{"formula": "Zn2SnGeP4", "sg": "I-4, no. 82", "xc": "r2SCAN", "theoretical density [g cm⁻³]": 4.360, "mean nearest-neighbour (NN) spacing [angstrom]": 2.372, "unit-cell parameter a [angstrom]": 5.548, "cell parameter along the c axis [angstrom]": 11.04, "average nearest-neighbor distance at the 4-coordinate Zn site [angstrom]": 2.374}
{"formula": "LaCuPdIn", "sg": "R3m, no. 160", "xc": "r2SCAN", "theoretical density [g cm⁻³]": 8.031, "mean nearest-neighbour (NN) spacing [angstrom]": 2.768, "unit-cell parameter a [angstrom]": 4.615, "cell parameter along the c axis [angstrom]": 14.25, "average nearest-neighbor distance at the 10-coordinate Cu site [angstrom]": 2.943}
{"formula": "pyrite-type SnN2", "observed": "a = 5.068 Å", "xc": "r2SCAN", "theoretical density [g cm⁻³]": 7.384, "mean nearest-neighbour (NN) spacing [angstrom]": 1.725, "unit-cell parameter a [angstrom]": 5.091, "average nearest-neighbor distance at the 6-coordinate Sn site [angstrom]": 2.202}
{"formula": "SrBaAgBi", "sg": "F-43m, no. 216", "xc": "r2SCAN", "theoretical density [g cm⁻³]": 6.453, "mean nearest-neighbour (NN) spacing [angstrom]": 3.564, "unit-cell parameter a [angstrom]": 8.231, "average nearest-neighbor distance at the 8-coordinate Ba site [angstrom]": 3.564}
{"formula": "Li2GeO3", "sg": "Cmc21, no. 36", "observed": "density = 3.5 g/cm³ (single crystal, 293 K, ultrasonic velocity), a = 9.634, b = 5.481, c = 4.843 Å (diffraction, on the paper's own axes)", "xc": "r2SCAN", "theoretical density [g cm⁻³]": 3.537, "mean nearest-neighbour (NN) spacing [angstrom]": 1.802, "unit-cell parameter a [angstrom]": 9.583, "lattice constant b [angstrom]": 5.432, "cell parameter along the c axis [angstrom]": 4.853, "average nearest-neighbor distance at the 4-coordinate Ge site [angstrom]": 1.771}
{"formula": "TiNbAgAl5", "sg": "P4/mmm, no. 123", "xc": "r2SCAN", "theoretical density [g cm⁻³]": 4.906, "mean nearest-neighbour (NN) spacing [angstrom]": 2.733, "unit-cell parameter a [angstrom]": 3.865, "cell parameter along the c axis [angstrom]": 8.691, "average nearest-neighbor distance at the 12-coordinate Ag site [angstrom]": 2.849}
{"formula": "CaZn7S5Se3", "sg": "P3m1", "xc": "r2SCAN", "theoretical density [g cm⁻³]": 4.247, "mean nearest-neighbour (NN) spacing [angstrom]": 2.384, "unit-cell parameter a [angstrom]": 3.921, "cell parameter along the c axis [angstrom]": 26.28, "average nearest-neighbor distance at the 4-coordinate Ca site [angstrom]": 2.706}
{"formula": "Nb4InC2O", "sg": "P-6m2, no. 187", "xc": "r2SCAN", "theoretical density [g cm⁻³]": 7.962, "mean nearest-neighbour (NN) spacing [angstrom]": 2.304, "unit-cell parameter a [angstrom]": 3.186, "cell parameter along the c axis [angstrom]": 12.49, "average nearest-neighbor distance at the 6-coordinate O site [angstrom]": 2.388}
{"formula": "LuSeF", "sg": "P-6m2, no. 187", "xc": "r2SCAN", "theoretical density [g cm⁻³]": 8.722, "mean nearest-neighbour (NN) spacing [angstrom]": 2.502, "unit-cell parameter a [angstrom]": 3.908, "cell parameter along the c axis [angstrom]": 3.928, "minimum distance from Lu to any other atom [angstrom]": 2.256}
{"formula": "KAuICl", "sg": "Cm, no. 8", "xc": "PBEsol", "theoretical density [g cm⁻³]": 3.719, "mean nearest-neighbour (NN) spacing [angstrom]": 2.556, "average distance between each Cl atom and its closest neighbour [angstrom]": 2.280, "average distance between each I atom and its closest neighbour [angstrom]": 2.513}
{"formula": "KCd2AlS4", "sg": "I-42m, no. 121", "xc": "r2SCAN", "theoretical density [g cm⁻³]": 3.555, "mean nearest-neighbour (NN) spacing [angstrom]": 2.429, "unit-cell parameter a [angstrom]": 6.592, "cell parameter along the c axis [angstrom]": 9.012, "average nearest-neighbor distance at the 4-coordinate K site [angstrom]": 3.043}
{"formula": "ScTiPd2", "sg": "P4/mmm, no. 123", "xc": "r2SCAN", "theoretical density [g cm⁻³]": 7.508, "mean nearest-neighbour (NN) spacing [angstrom]": 2.752, "unit-cell parameter a [angstrom]": 3.191, "cell parameter along the c axis [angstrom]": 6.638, "average nearest-neighbor distance at the 13-coordinate Pd site [angstrom]": 2.936}